According to EAM (force field), Pd4Au3Ag in C2/m, monoclinic has a lowest optical phonon at the zone centre (negative if imaginary) of 51.14 cm⁻¹.
At the GFN1-xTB (tight binding) level, gallium(III) phosphide in R-3m, rhombohedral (-2.4% (10-10) biaxial strain) shows an energy relative to the unstrained cell of 11.33 meV/atom and a mean in-plane stress, positive in tension of -3.301 GPa.
At the GLLB-SC level, STO in Amm2, orthorhombic shows a calculated band gap of 4.05 eV. Measurements on SrTiO3 (perovskite, Pm-3m) find a band gap of 3.3 eV.
According to GGA-PBEsol, ScCu2InO4 in C2/m, monoclinic (-3% (010) biaxial strain) has a lattice constant a of 11.29 Å, a lattice constant b of 3.349 Å, a lattice constant c of 5.482 Å, a density of 5.703 g/cm³, a mean distance to the nearest neighbour of 1.873 Å and a shortest distance from In to its first shell of neighbours of 2.136 Å.